First-principles data

Crystal  Symmetry  Case  experimental value  Theory  Remark  Result
trigonal Cd3Be5S4Se4  P3m1, #156  -  -  DFT-PBEsol  -  mean atomic volume 19.2 Å^3/atom
VCo2Si3  R3m  -  -  DFT-PBEsol  -  formation enthalpy -0.55 eV atom⁻¹
cubic germanium monosulfide  Fm-3m, #225  external pressure of 2 GPa  GeS (alpha-SnS type, Pnma) at ambient pressure: bulk modulus = 40.7 GPa  DFT (LDA)  doubtful  B0 85 GPa
monoclinic Ag3Rh3Ir6Al4  Cm, #8  external pressure of 8 GPa  -  DFT-PBEsol  -  mean atomic volume 13.9 Å^3/atom
CrMn2AuN  P4/mmm  -  -  DFT-PBEsol  -  formation enthalpy -0.21 eV atom⁻¹
triclinic MgGa2SSe3  P1, #1  +1% [001] uniaxial strain  -  DFT-HSE06  -  average transverse strain -0.254 %
tetragonal HfTaGe  P4/nmm, #129  -  -  PET-OMat-S (machine-learned potential)  -  Hill-averaged shear modulus GH 63.55 GPa; Hill-averaged Young's modulus 167.9 GPa; elastic tensor component C11 202.1 GPa; elastic tensor component C12 176.9 GPa; elastic tensor component C13 81.25 GPa; elastic tensor component C33 326.4 GPa
BaNiS3  P63/mmc  -  -  PET-OMat-S (machine-learned potential)  -  elastic tensor component C11 78.54 GPa; elastic tensor component C12 34.31 GPa; elastic tensor component C13 23.78 GPa; elastic tensor component C33 80.54 GPa; elastic tensor component C44 -7.01 GPa
high-temperature hexagonal barium aluminate  -  -  volume = 14.82 Å³/atom (diffraction)  DFT-PBEsol  -  mean atomic volume 14.8 Å^3/atom
rhombohedral Co3Ge2  R-3m, #166  -  -  DFT-PBEsol  -  formation enthalpy -0.24 eV atom⁻¹
cubic perovskite potassium tantalate  -  relaxed from Pm-3m  band gap = 3.5 eV (perovskite, approximate)  DFT-HSE06  -  calculated band gap Eg 3.46 eV
orthorhombic Mn3Pt4Ni  Cmmm, #65  +3.6% [100] uniaxial strain  -  DFT-r2SCAN  -  density of states within about 0.4 eV of the Fermi energy 0.571 states/eV per atom; highest spin magnetic moment among all atomic sites 3.928 μB
Zr2Mo2CN3  Imm2  -0.5% uniaxial strain along [010]  -  DFT-r2SCAN  -  unit-cell parameter a 3.026 Å; lattice constant b 11.47 Å; cell length c 5.259 Å; mass density 7.793 g/cm^3; avg. NN distance rNN 2.190 Å; d_min(C–first shell) 2.118 Å
Pb7Se5Te2  R3m  -  -  DFT-r2SCAN  -  calculated band gap Eg 0.88 eV
Rb4HfSe4  I-42m  -  -  DFT-r2SCAN  -  hole effective mass mh* harmonically averaged over directions 2.621 m_e
rhombohedral PbGe3Te4  R3m, #160  external pressure of 3 GPa  -  PBEsol0  -  energy at which optical absorption first reaches 10 per micrometre 1.836 eV; reflectance at 589 nm 57.60 %; index of refraction n for 589 nm light 6.903; k at 589 nm 1.632; index of refraction n for 193 nm light 1.116; k at 193 nm 2.032
rutile VO2  P42/mnm  -  VO2 (phase not stated): band gap = 0.67 eV (semiconducting state, below transition)  PBEsol+DMFT  -  calculated band gap Eg 0.00 eV
copper (Cu)  -  -  shear modulus = 46.4 GPa (fcc), Young's modulus = 124 GPa (fcc), C11 = 176.2 GPa (0 K, adiabatic), C12 = 122 GPa (cubic, single crystal, 298 K, adiabatic), C44 = 75.6 GPa (cubic, single crystal), Poisson's ratio = 0.343 (annealed)  MACE-MPA-0 (machine-learned potential)  -  Hill-averaged shear modulus GH 45.75 GPa; Hill-averaged Young's modulus 122.9 GPa; elastic tensor component C11 157.6 GPa; elastic tensor component C12 117.4 GPa; elastic tensor component C44 78.57 GPa; VRH Poisson's ratio 0.343
Nb3Mn8Zn  P3m1  -  -  DFT-r2SCAN  -  calculated band gap Eg 0.00 eV
orthorhombic FeMoO3F2  Cmcm, #63  -  -  PBE+U  -  highest spin magnetic moment among all atomic sites 3.770 μB
monoclinic PbH4  C2/c, #15  external pressure of 2 GPa  -  r2SCAN-L  -  calculated band gap Eg 3.61 eV
tetragonal NbV2O6  P42/mnm, #136  cell parameters taken from NbMo2O6  -  DFT-r2SCAN  -  avg. NN distance rNN 1.958 Å; mean distance d_avg of the 6 nearest atoms from the V site 2.016 Å
trigonal SnVS2Se2  P-3m1, #164  -  -  DFT (LDA)  -  density of states within about 0.2 eV of the Fermi energy 0.334 states/eV per atom; spin polarization near the Fermi level 18.54 %; Hill-averaged shear modulus GH 26.96 GPa; Hill-averaged Young's modulus 65.84 GPa; elastic tensor component C11 123.0 GPa; elastic tensor component C12 19.97 GPa
tetragonal GeSn2Zn3O6  P4mm, #99  -  -  r2SCAN+rVV10  -  electron effective mass m* 0.64 m_e